Calculated properties

Task: estimate the WC result for aluminum nitride (F-43m, cubic).
Answer: atomic volume 11 Å³ per atom
In experiments on AlN (P63mc), the volume is 10.43 Å³/atom (diffraction).

Q: What does PET-OMAD-S (machine-learned potential) give for D022 titanium trialuminide?
A: The atomic volume is 16 Å³ per atom.

Task: estimate the PBEsol result for Al$_4$SbAs$_3$ (P-43m, cubic).
Answer: atomic volume 24 Å³ per atom

Task: estimate the r²SCAN result for Sn$_4$PbSrBa$_2$O$_{12}$ (I4/mmm, tetragonal).
Answer: atomic volume 14 Å³ per atom